Simulation summary

According to DFT-r2SCAN, FeTe (P63/mmc) has an electronic density of states near the Fermi level (within about 0.2 eV) of 0.877 states/eV per atom, an avg. Fermi velocity vF of 3.276 10⁵ m/s and a spin polarisation near the Fermi level of -41.66 %.

According to DFT-HSE06, a 2D sheet of Bi2Te3 (dibismuth tritelluride) has an ionization energy of 5.72 eV.

At the DFT-PBEsol level, trigonal PbSb2O6 (lead metaantimonate) (P-31m, No. 162) (ε_biax = +2.4% in the (10-10) plane, all other strains zero) shows a theoretical band gap of 1.93 eV. Experiment gives PbSb2O6 (P-31m) an optical gap of 3.54 eV (taking the edge as indirect, at an unstated temperature, by diffuse reflectance, on a powder).

According to PBEsol+U, a sheet of CdMnCl4 (+1.2% biaxial strain in its plane) has an electron affinity of 3.85 eV.

According to DFT-PBE, cubic strontium titanium trioxide (Pm-3m, No. 221) (+1.5% uniaxial deformation along [111]) has a hole conductivity effective mass (directional harmonic mean) of 1.182 m_0, an E_strained − E_unstrained of 2.164 meV atom⁻¹ and a tension-positive uniaxial stress of 3.944 GPa.

According to HSE06@PBE, rhombohedral NbTaAg2O6 (R3, No. 146) has a theoretical band gap of 3.95 eV.

According to DFT-PBEsol, tetragonal Al2CuAg2Ir (P-4m2, No. 115) (under 12 GPa) has a lattice parameter a of 4.231 angstrom, a c lattice constant of 5.380 angstrom, a ρ of 9.059 g/cm3, a nearest-neighbor distance averaged over all atoms of 2.427 angstrom, a d_min(Ag–first shell) of 2.409 angstrom and a longest Ag–neighbour distance in the first coordination sphere of 2.767 angstrom.

At the HSE06@PBE level, tetragonal MgHfO3 (magnesium hafnate) (I4/mcm, No. 140) shows a theoretical band gap of 3.62 eV.

At the DFT (LDA) level, trigonal WTaS2Se2 (P3m1, No. 156) (under 4 GPa) shows an electronic density of states near the Fermi level (within about 0.2 eV) of 0.433 states/eV per atom.

According to TPSS, cubic CuCo (Fd-3m, No. 227) (remark: doubtful: it includes the strain energy of another functional's geometry) has an E − E(R-3m ordering) of 1.939 meV atom⁻¹.

According to DFT-r2SCAN, Pb3CdTe4 (I4/mmm) has a ρ of 7.771 g/cm3, a nearest-neighbor distance averaged over all atoms of 3.150 angstrom, a lattice parameter a of 6.450 angstrom and a c lattice constant of 25.57 angstrom.

At the DFT-PBEsol level, tetragonal YNbO4 (yttrium orthoniobate) (P-4m2, No. 115) (under 3 GPa) shows a hole conductivity effective mass (directional harmonic mean) of 1.344 m_0.

At the DFT-HSE06 level, orthorhombic ScCuCl4 (Cmmm, No. 65) (under 6 GPa) shows a theoretical minimum direct energy gap of 1.663 eV.

At the PBE+D3(BJ) level, tetragonal Sn2N (I41/amd, No. 141) shows a ΔHf of 0.42 eV per atom.

According to PET-OMat-S (machine-learned potential), trigonal Nb2Cr2C3Si (P3m1, No. 156) has a C44 of 137.1 GPa, an isotropic Poisson ratio (VRH) of 0.274, a longitudinal wave speed cL in a polycrystal of 7.410 km s⁻¹, a shear sound speed (polycrystalline) of 4.133 km s⁻¹ and a Debye temperature (elastic) of 611.0 K.

According to MACE-MPA-0 (machine-learned potential), TaNbN2 (P3m1) has a polycrystalline shear modulus in the Voigt-Reuss-Hill approximation of 42.82 GPa, a Hill-averaged Young's modulus of 120.8 GPa, a C11 of 280.6 GPa, a C12 of 198.5 GPa, a C13 of 195.5 GPa and a C33 of 301.7 GPa.

According to DFT-PBEsol, RbKSn2O3 (R-3m) (-1% biaxial strain in the (0001) plane) has a theoretical minimum direct energy gap of 0.864 eV.

According to HSE06@PBE, hexagonal GST147 (remark: doubtful: the step to a band edge, which was taken from another method's bands, may not hold here) has a theoretical band gap of 0.24 eV. As measured, GeSb4Te7 (amorphous) has an optical gap of 0.5 eV (film, optical transmission).

According to DFT-r2SCAN, monoclinic Ge3Si2C (Cm, No. 8) (under +4.5% shear between [001] and [010]) (remark: doubtful: the cells may differ in a second way, such as a distortion that only some of them made, so their differences needn't come from the stated change) has an electronic density of states near the Fermi level (within about 0.4 eV) of 0.080 states/eV per atom.

At the DFT-r2SCAN level, cubic InCu2Ag (F-43m, No. 216) (under 8 GPa) shows a lattice parameter a of 6.152 angstrom, a ρ of 9.979 g/cm3, a nearest-neighbor distance averaged over all atoms of 2.664 angstrom, a d_min(Cu–first shell) of 2.664 angstrom, a longest Cu–neighbour distance in the first coordination sphere of 2.664 angstrom and a ΔV/V of -5.777 %.

At the MS2 level, tetragonal Zr2NSe (P4/mmm, No. 123) (remark: doubtful: it includes the strain energy of another functional's geometry) shows a ΔHf of -0.89 eV per atom.

According to PBE+U, monoclinic Mn9Sr4O17 (C2, No. 5) has a ΔHf of -2.31 eV per atom.

At the DFT-PBE level, rutile magnesium difluoride (P42/mnm, No. 136) shows a lattice parameter a of 4.697 angstrom, a c lattice constant of 3.094 angstrom, a ρ of 3.031 g/cm3 and a nearest-neighbor distance averaged over all atoms of 2.016 angstrom. In the lab, it shows a = 4.64, c = 3.06 Å (rutile) and a density of 3.148 g/cm³ (sellaite, artificial material).

At the MACE-MPA-0 (machine-learned potential) level, trigonal Zn3SiSe (P3m1, No. 156) shows a C11 of 82.11 GPa, a C12 of 43.99 GPa, a C13 of 2.52 GPa, a C33 of 16.97 GPa and a C44 of -6.24 GPa.

According to DFT-PBEsol, Ba2SnRuO6 (C2/m) (remark: doubtful: it includes the strain energy of another functional's geometry) has a ΔHf of -1.91 eV per atom.

According to DFT-PBEsol, hexagonal Ag2O (P-3m1) (+1.5% biaxial strain in the (0001) plane) (remark: without LO-TO splitting) has a top zone-centre optical mode of 323 cm⁻¹. Experiment gives unstrained Ag2O (Pn-3m) a highest zone-centre phonon of 540 cm⁻¹ (powder, 300 K, far-infrared absorption).

At the RPBE level, fcc titanium shows a V/N of 17.8 Å³ per atom. Measurements on Ti (P63/mmc) find a volume of 17.66 Å³/atom (diffraction).

According to DFT-PBE, anatase hafnium(IV) oxide (I41/amd, No. 141) (remark: doubtful: it includes the strain energy of another functional's geometry) has an energy difference ΔE with respect to the fluorite structure of -69.74 meV atom⁻¹.

At the AM05 level, Cd6S5Se (C2/m) (on the lattice of Sn6S5Se) (remark: doubtful: so small a gap may close between the k-points) shows a theoretical band gap of 0.02 eV.

According to PET-OMat-S (machine-learned potential), cubic PdAs2 (palladium diarsenide) (Pa-3, No. 205) has a lowest zone-center optical phonon frequency (negative if imaginary) of 92.99 cm⁻¹.

According to DFT-PBEsol, orthorhombic CZSiS (biaxial ε∥ = -1.2%, (001) plane) has a V/N of 17.4 Å³ per atom. In experiments on unstrained Cu2ZnSiS4 (Pmn21), the volume is 18.26 Å³/atom (296 K, diffraction).

According to DFT-PBE, monoclinic Sn2FeNaO6 (C2/c, No. 15) (moments aligned ferromagnetically) (remark: doubtful: it includes the strain energy of another functional's geometry) has a ΔHf of -1.35 eV per atom.